[HSE06 hybrid DFT] cubic Cu₁₆O₇ (I-43m, cubic): calculated electronic band gap = 2.25 eV
[HSE06 hybrid DFT] rhombohedral CdTe₂ (R-3m, rhombohedral): calculated electronic band gap = 0.00 eV [experiment: CdTe2 (Pa-3): band gap = 1.08 eV (film, indirect gap)]